First-principles data

* TiGeO<sub>4</sub> in #65: r2SCAN heat of formation -2.6 eV atom⁻¹
* Ta2NbN3 in P-62c: LDA (remark: doubtful: it includes the strain energy of another functional's geometry) heat of formation -1.8 eV atom⁻¹
* WRe<sub>2</sub>S<sub>3</sub>Se<sub>3</sub>, 2D sheet: PBEsol heat of formation -0.4 eV atom⁻¹
* HfSn2S5Se in Cm: PBE+D3(BJ) heat of formation -0.8 eV atom⁻¹
* HgLiTe in #62: PBE heat of formation -0.5 eV atom⁻¹
* Y2GeI2 in R-3m: r2SCAN+D3(BJ)+SOC (remark: doubtful: it includes the strain energy of another functional's geometry) heat of formation -1.6 eV atom⁻¹
* SnPb<sub>2</sub>Ge<sub>3</sub>Se<sub>6</sub>, 2D sheet: PBEsol heat of formation -0.2 eV atom⁻¹
* ScIn<sub>2</sub>Cu<sub>3</sub>O<sub>6</sub> in #12: MACE-MPA-0 (machine-learned potential) heat of formation -1.7 eV atom⁻¹
* Cd<sub>3</sub>In<sub>2</sub>GeO<sub>8</sub> in #8: PBE (remark: doubtful: it includes the strain energy of another functional's geometry) heat of formation -1.3 eV atom⁻¹
* Bi4S4Br3Cl in Pm: PET-MAD-S 1.6+D3(BJ) (machine-learned potential) heat of formation -0.8 eV atom⁻¹
* GaIn<sub>3</sub>As<sub>4</sub> in #160: PBE heat of formation -0.2 eV atom⁻¹
* As2S3, sheet: MACE-MPA-0 (machine-learned potential) heat of formation -0.1 eV atom⁻¹
* Ti<sub>2</sub>SiGe in #47: r2SCAN+rVV10 heat of formation -0.5 eV atom⁻¹
* Mg<sub>2</sub>Hg<sub>2</sub>SeTe<sub>3</sub> in #6: PET-OMAD-S (machine-learned potential) heat of formation -0.5 eV atom⁻¹
* Bi<sub>2</sub>Sb<sub>4</sub>Se<sub>2</sub>Te<sub>7</sub> in #8: PBE+D3(BJ) heat of formation -0.2 eV atom⁻¹
* KAuCl4 in P2_1/c, No. 14: PBE heat of formation -1.0 eV atom⁻¹; vs measured: formation enthalpy -609 kJ/mol (isoperibol solution calorimetry)